{"compound": "ordered Ge0.5Si2.5N4", "space_group": "Pm, No. 6", "system": "ε_biax = -3% in the (010) plane, all other strains zero", "method": "MS2", "mh* (harmonic average over directions) [m_e]": 1.010}
{"compound": "Ba2ZrSnO6", "space_group": "P4/mmm, No. 123", "method": "DFT-PBE", "remark": "doubtful", "mh* (harmonic average over directions) [m_e]": 1.394}
{"compound": "ordered Mg0.5Zn0.5HfO3", "space_group": "R3, No. 146", "method": "DFT-r2SCAN", "remark": "doubtful", "mh* (harmonic average over directions) [m_e]": 2.233}
{"compound": "TiSi3O8", "space_group": "R-3m, No. 166", "system": "under biaxial strain of -1.5% in the (11-20) plane", "method": "DFT-PBEsol", "mh* (harmonic average over directions) [m_e]": 1.481, "strain energy per atom [meV/atom]": 5.281, "mean biaxial stress (tension positive) [GPa]": -2.844}
{"compound": "ordered Cd0.2Zn0.8Se", "space_group": "I-4m2, No. 119", "method": "DFT-r2SCAN", "mh* (harmonic average over directions) [m_e]": 0.269}
{"compound": "Mg2PI", "space_group": "P3m1, No. 156", "method": "PBE+D3+SOC", "remark": "doubtful", "mh* (harmonic average over directions) [m_e]": 0.456}
{"compound": "glaserite-type K3NaSe2O8", "space_group": "P-3m1", "system": "+1.5% uniaxial strain along [1-100]", "method": "DFT-PBEsol", "remark": "doubtful", "mh* (harmonic average over directions) [m_e]": 6.055}
{"compound": "LuScF6", "space_group": "P-3m1, No. 164", "method": "DFT-PBE", "remark": "doubtful", "mh* (harmonic average over directions) [m_e]": 3.008}
{"compound": "ScNbO4", "space_group": "I-4m2, No. 119", "method": "DFT-PBEsol", "mh* (harmonic average over directions) [m_e]": 1.847}
{"compound": "GeSi2N4", "space_group": "P21/m, No. 11", "system": "under biaxial strain of +2% in the (001) plane", "method": "GFN1-xTB (tight binding)", "mh* (harmonic average over directions) [m_e]": 2.095, "strain energy per atom [meV/atom]": 8.723, "mean biaxial stress (tension positive) [GPa]": 5.812}
{"compound": "Sn5MgO6", "space_group": "P4mm, No. 99", "system": "ε_biax = +1.6% in the (001) plane, all other strains zero", "method": "PBE+D3(BJ)", "mh* (harmonic average over directions) [m_e]": 1.491, "strain energy per atom [meV/atom]": 4.405, "mean biaxial stress (tension positive) [GPa]": 2.731}
{"compound": "Al8P3As5", "space_group": "R3m", "system": "-1% biaxial strain in the (0001) plane", "method": "DFT-PBEsol", "mh* (harmonic average over directions) [m_e]": 0.351, "strain energy per atom [meV/atom]": 2.422, "mean biaxial stress (tension positive) [GPa]": -1.735}
{"compound": "YScIn2N4", "space_group": "Cm, No. 8", "system": "[001], [010] shear strain component = +1.5%", "method": "DFT-PBE", "remark": "doubtful", "mh* (harmonic average over directions) [m_e]": 0.595}
{"compound": "LaLuTa2S8", "space_group": "Cm, No. 8", "system": "keeping the LaScTa2S8 lattice", "method": "r²SCAN+rVV10", "mh* (harmonic average over directions) [m_e]": 1.358}
{"compound": "ordered Ga0.4Al0.6As0.2Sb0.8", "space_group": "Imm2, No. 44", "method": "rSCAN", "mh* (harmonic average over directions) [m_e]": 0.131}
{"compound": "orthorhombic tridymite (SiO2)", "space_group": "C2221, No. 20", "system": "uniaxial [010] strain of +1.5%", "method": "DFT-r2SCAN", "remark": "doubtful", "mh* (harmonic average over directions) [m_e]": 2.629}
{"compound": "defect chalcopyrite CdGa2S4", "space_group": "I-4", "method": "DFT-r2SCAN", "mh* (harmonic average over directions) [m_e]": 0.544, "lab value": "hole mass 0.59 m_e (single crystal, 10 K, analysis of measured exciton spectra)"}
{"compound": "Rb6SbPTe8", "space_group": "Amm2, No. 38", "method": "DFT-PBE", "mh* (harmonic average over directions) [m_e]": 1.536}
{"compound": "ordered Al0.5Sc0.25In0.25N", "space_group": "P2/m, No. 10", "system": "uniaxial [001] strain of +1.6%", "method": "DFT-r2SCAN", "remark": "doubtful", "mh* (harmonic average over directions) [m_e]": 0.681}
{"compound": "BaTiO3", "space_group": "C2221", "system": "+0.8% biaxial strain in the (001) plane", "method": "DFT-PBE", "mh* (harmonic average over directions) [m_e]": 1.760}
{"compound": "BaSnHf2O6", "space_group": "P4/mmm, No. 123", "system": "under an applied pressure of 5 GPa", "method": "GLLB-SC", "remark": "doubtful", "mh* (harmonic average over directions) [m_e]": 1.008}
{"compound": "ordered Sr0.5Ca0.5Zr0.5Ti0.5O3", "space_group": "P-42c, No. 112", "system": "uniaxial [001] strain of +2%", "method": "r²SCAN+D3(BJ)-ATM", "mh* (harmonic average over directions) [m_e]": 1.325, "strain energy per atom [meV/atom]": 4.528, "uniaxial stress (+ tensile, − compressive) [GPa]": 5.684}
{"compound": "Cd2As3I", "space_group": "C2/c", "system": "+3% biaxial strain in the (001) plane", "method": "DFT-PBEsol", "mh* (harmonic average over directions) [m_e]": 0.425, "strain energy per atom [meV/atom]": 12.78, "mean biaxial stress (tension positive) [GPa]": 2.467}
{"compound": "ordered In0.75Ga0.25P", "space_group": "Cm, No. 8", "system": "under biaxial strain of +1.5% in the (001) plane", "method": "DFT-PBE", "mh* (harmonic average over directions) [m_e]": 0.123, "strain energy per atom [meV/atom]": 3.780, "mean biaxial stress (tension positive) [GPa]": 1.623}